With PBEsol, we obtain for HfSiC2 (R3m) a ΔHf of -0.03 eV per atom.
With r2SCAN, we obtain for ordered SrSn2Te2.5S0.5 (C2/m, monoclinic) a ΔHf of -0.85 eV per atom.
Calculations on K4ZnSb2 (R-3m, rhombohedral) with r2SCAN+SOC yield a ΔHf of -0.57 eV per atom.
Calculations on TiAgZnAl (Pmmm, orthorhombic) with HSE06 (remark: doubtful: it relaxed to a cell whose proportions differ from the given one's by over 8%) yield an average volume per atom of 16.0 A^3/atom.
With HSE06, we obtain for Pt2Cu5Ni (I4/mmm, tetragonal) (remark: doubtful: a missing or small moment may come from starting with too little spin, or none) a ΔHf of -0.11 eV per atom.
Calculations on full-Heusler TiNi2In with r2SCAN yield an elastic tensor component C44 of 75.23 GPa, a polycrystalline Poisson's ratio ν (Hill average) of 0.353, a longitudinal acoustic velocity (polycrystalline average) of 5.319 km/s, a polycrystalline shear wave velocity of 2.533 km/s and a Debye characteristic temperature from elastic data of 352.0 K.
Calculations on ordered Cd0.5Hg0.25Mg0.25S (Pmm2, orthorhombic) with HISS yield a calculated lowest direct band-gap energy E_dir of 2.448 eV.
With r2SCAN+rVV10, we obtain for MgIn3O (Pm-3m, cubic) an average volume per atom of 21.8 A^3/atom.
With TPSS, we obtain for Fr2MoOCl5 (I4mm, tetragonal) a highest spin moment of any atom of 0.833 μ_B.
With LDA, we obtain for P2Te3 (C2/m, monoclinic) (remark: doubtful: it includes the strain energy of another functional's geometry) a ΔHf of 0.12 eV per atom.
Calculations on Na2GeN2 (I4/mmm) with LDA yield an average volume per atom of 15.4 A^3/atom.
With HISS, we obtain for La3Te2S (P-3m1, trigonal) (at a pressure of 2 GPa) a calculated band gap Eg of 0.00 eV.
Calculations on LiCuO (I4/mmm, tetragonal) with r2SCAN yield a calculated band gap Eg of 1.49 eV.
With PBEsol, we obtain for magnesium orthotitanate (C2/m, monoclinic) (remark: without LO-TO splitting) a highest optical phonon frequency at Γ of 728 cm⁻¹. As measured, Mg2TiO4 (alloy, Fd-3m) has a highest zone-centre phonon of 728 cm⁻¹ (Raman spectroscopy).
With PBEsol, we obtain for sodium indate (I-42d, tetragonal) (remark: doubtful: it relaxed to a cell whose proportions differ from the given one's by over 8%) a lowest zone-center optical phonon frequency (negative if imaginary) of 143.3 cm⁻¹, a ⟨ε∞⟩ of 3.800 and a n∞ (orientational average) of 1.949.
Calculations on Ca2MgSe3 (P-3m1, trigonal) with SCAN yield a calculated lowest direct band-gap energy E_dir of 3.482 eV.
With r2SCAN, we obtain for orthorhombic barium disilicide (Pnma, orthorhombic) ((010)-plane biaxial strain: -0.8%) a calculated lowest direct band-gap energy E_dir of 1.103 eV. Experiment gives BaSi2 (Pnma) a smallest direct gap of 1.39 eV (film, 500 nm, 295 K, direct absorption edge from photocurrent spectrum).
With r2SCAN0, we obtain for CaRuO4 (I41/a, tetragonal) ((001)-plane biaxial strain: -1%) a net spin moment of 0.00 μB/atom.
Calculations on Ba4AsBiO (I4mm, tetragonal) with SevenNet-l3i5 (machine-learned potential) yield an ω_max(Γ) of the simulation cell of 215.4 cm⁻¹.
With HSE06+D3(BJ), we obtain for BTe (P-3m1, trigonal) a calculated lowest direct band-gap energy E_dir of 3.372 eV.
With PBEsol, we obtain for TaW3 (P4/nmm, tetragonal) an electronic density of states near the Fermi level (within about 0.2 eV) of 0.325 states/eV per atom, a Voigt–Reuss–Hill shear modulus of 136.2 GPa, a VRH-averaged elastic modulus E of 353.8 GPa, an elastic tensor component C11 of 501.0 GPa, an elastic tensor component C12 of 185.5 GPa and an elastic tensor component C13 of 196.2 GPa.
Calculations on zirconium(IV) nitride (R-3m, rhombohedral) with r2SCAN yield a cell length a of 3.432 Å, a c of 25.36 Å, a density ρ of 6.347 g/cm^3 and a ⟨dNN⟩ of 2.151 Å. As measured, Zr3N4 (phase not stated) has a density of 5.9 g/cm³.
Calculations on ordered Hf0.5Zr0.5VGe (I4mm, tetragonal) with MACE-MPA-0 (machine-learned potential) yield a bulk modulus B0 of 143 GPa.
Calculations on LiNbO3-type zinc metastannate (R3c, rhombohedral) ((11-20)-plane biaxial strain: +1%) with PBEsol yield a lowest zone-center optical phonon frequency (negative if imaginary) of 104.5 cm⁻¹.
With SevenNet-l3i5 (machine-learned potential), we obtain for ordered Mg0.75Cd0.25ZnZr (I4mm, tetragonal) (remark: doubtful: it relaxed to a cell whose proportions differ from the given one's by over 8%) a ΔHf of -0.13 eV per atom.
With r2SCAN, we obtain for ordered In0.5Ga0.5P0.75Sb0.25 (Cmm2, orthorhombic) an average volume per atom of 25.0 A^3/atom.
Calculations on W3Cr5 (P4/mmm, tetragonal) with PBEsol yield an electronic density of states near the Fermi level (within about 0.2 eV) of 0.616 states/eV per atom.
Calculations on BAl3P2As2 (Pmm2) with LDA yield a hole conductivity effective mass (directional harmonic mean) of 0.293 mₑ.
Calculations on Au2CaSiTe4 (I-42m, tetragonal) with PBE0 yield an average volume per atom of 32.3 A^3/atom.
Calculations on PNO (I212121, orthorhombic) (+0.8% uniaxial strain parallel to [100]) with r2SCAN+D4 yield a lowest zone-center optical phonon frequency (negative if imaginary) of 232.9 cm⁻¹, a ⟨ε∞⟩ of 3.058 and a n∞ (orientational average) of 1.749.
Calculations on Rb2PdOSe (Imm2, orthorhombic) with PBEsol yield a bulk modulus B0 of 35 GPa.
With PET-OMat-S (machine-learned potential), we obtain for ordered SrZn0.5Cd1.5PbSi (C2, monoclinic) (remark: without LO-TO splitting) a highest optical phonon frequency at Γ of 239 cm⁻¹.